Simulation summary

Within MACE-MPA-0 (machine-learned potential), CsSnI2Br perovskite in P4/mmm is found to have a volume per atom of 46.7 A^3/atom.
Bi2 Cs3 Rb3 in P3m1 was studied in DFT-PBEsol, where its volume per atom equals 52.6 A^3/atom.
Within vdW-DF-C09, AlTaO4 in P1 (on the lattice of GaTaO4) is found to have a theoretical minimum direct energy gap of 2.955 eV.
C2H6Zn in P21/c (at 3 GPa) was studied in DFT (LDA) (remark: doubtful), where its orientationally averaged effective hole mass (harmonic average) equals 1.592 m0.
Co1 S2 Zn1 in P-4m2 (on the lattice of ZnCoSe2) was studied in rVV10, where its largest on-site spin moment equals 2.021 Bohr magnetons.
Within hybrid DFT (HSE06), Ag2 Cd1 S2 Se1 Sn1 Te1 in Cm (+2.4% uniaxial strain along [010]) is found to have a theoretical VBM–CBM gap of 0.82 eV.
Within MGGAC, Sn5ZnSe5Te in Pmm2 is found to have a theoretical VBM–CBM gap of 0.00 eV.
Within PBEsol+SOC, Zr3CrAl3Si2 in P-62m is found to have a theoretical VBM–CBM gap of 0.00 eV.
Al2 Ga2 N1 P3 in Cm was studied in DFT (r2SCAN), where its orientationally averaged effective hole mass (harmonic average) equals 0.289 m0.
Sn1 Te2 in P6_3mc (+1.5% uniaxial strain along [0001]) was studied in r²SCAN+D3(BJ), where its theoretical VBM–CBM gap equals 0.00 eV.
Within hybrid DFT (HSE06), Al2 Ni5 U1 in I4/mmm (remark: doubtful: it includes the strain energy of another functional's geometry) is found to have an enthalpy of formation of -0.50 eV/atom.
Within rev-vdW-DF2, As1 Sb1 Sc2 in R-3m is found to have a DOS near E_F (about ±0.2 eV) of 0.185 states/eV per atom and a Fermi velocity averaged over the Fermi surface of 6.316 10⁵ m/s.
Al1 F1 Se1 in C2/m was studied in DSH, where its theoretical minimum direct energy gap equals 5.504 eV.
Within rigid-ion Morse (force field), ferroelectric orthorhombic ZrO2 (+1.5% biaxial strain in the (010) plane) is found to have an E_strain of 8.174 meV atom⁻¹ and a mean biaxial stress (tension positive) of 7.366 GPa.
Within hybrid DFT (HSE06), Pb3 S1 Te2 in Immm (-1.5% biaxial strain in the (010) plane) is found to have a theoretical VBM–CBM gap of 0.88 eV.
Ag1 Al4 Co2 Ir1 in R-3m was studied in DFT (r2SCAN), where its enthalpy of formation equals -0.44 eV/atom.
Within DFT-PBEsol, Mg1 Ni4 Zr1 in F-43m is found to have a volume per atom of 13.0 A^3/atom.
Pt1 Se2 Te2 Ti1 in P3m1 (+3% uniaxial strain along [1-100]) was studied in r²SCAN+D3(BJ), where its volume per atom equals 24.6 A^3/atom.
Y4As3 in R-3m (at 4 GPa) was studied in DFT-PBEsol, where its DOS near E_F (about ±0.2 eV) equals 0.350 states/eV per atom.
Ga3 Ir2 Ru1 Sc3 in P-62m was studied in DFT (r2SCAN), where its volume per atom equals 16.5 A^3/atom.
Within LAK, Hf1 Pt1 S1 Se3 in Cm is found to have a lowest photon energy hν with α ≥ 10 μm⁻¹ of 1.622 eV, a 589 nm reflectivity of 38.57 %, a refractive index at 589 nm of 3.848, a k (589 nm) of 1.247, a refractive index at 193 nm of 1.944 and a k (193 nm) of 1.866.
Within DFT (r2SCAN), CaMn2P2 in I4/mmm (-1% biaxial strain in the (001) plane) is found to have a DOS near E_F (about ±0.2 eV) of 0.451 states/eV per atom, an electron spin polarization in an energy window around E_F of -36.46 % and a largest on-site spin moment of 1.598 Bohr magnetons. In experiments on unstrained CaMn2P2 (P-3m1), the ordered moment is 4.2 μB (single crystal, for Mn, 6 K, single-crystal neutron diffraction).
Within hybrid DFT (HSE06), Pb7 S5 Se2 in C2/m (+3% biaxial strain in the (001) plane) is found to have a theoretical VBM–CBM gap of 0.62 eV.
Ga5 H9 in I4mm was studied in HSE06+D3 (remark: doubtful: two programs disagree under rev-vdW-DF2), where its unit-cell parameter a equals 8.806 Å and its lattice constant c equals 6.269 Å.